Computed values

| Compound | Symmetry | Case | Method | Result | observed |
|---|---|---|---|---|---|
| URh2Si2 | I4/mmm | - | GGA-PBEsol | volume per atom 15.7 A^3/atom | volume = 16.10 Å³/atom (diffraction) |
| Hf2VS2Se4 | P-3m1 | +1.6% uniaxial strain parallel to [0001] | GGA-PBEsol | near-Fermi-level density of states (DOS, window half-width ≈ 0.2 eV) 0.226 states/eV per atom; spin polarization ratio near the Fermi energy 77.60 %; largest atomic spin magnetic moment 1.485 Bohr magnetons | - |
| Ba2CoCuN2 | Pmmm | - | GGA-PBEsol | volume per atom 18.3 A^3/atom | - |
| ZnTiBr6 | Fm-3m | - | vdW-DF | volume per atom 36.5 A^3/atom | - |
| Pb5BeS3Se3 | P3m1 | on the lattice of Hg5BeS3Se3 | PBE0 | calculated Eg (direct) 1.615 eV | - |
| NaAuCl4 | C2/c | - | DFT-LDA | calculated Eg (direct) 1.418 eV | - |
| α-WCl6 | - | at 6 GPa | r2SCAN+D3(BJ) | calculated Eg (direct) 1.534 eV | - |
| Cd2MgWO6 | P2_1/c | - | GGA-PBEsol | orientationally averaged effective hole mass (harmonic average) 3.897 m_0; median energy of optical transitions 5.107 eV | - |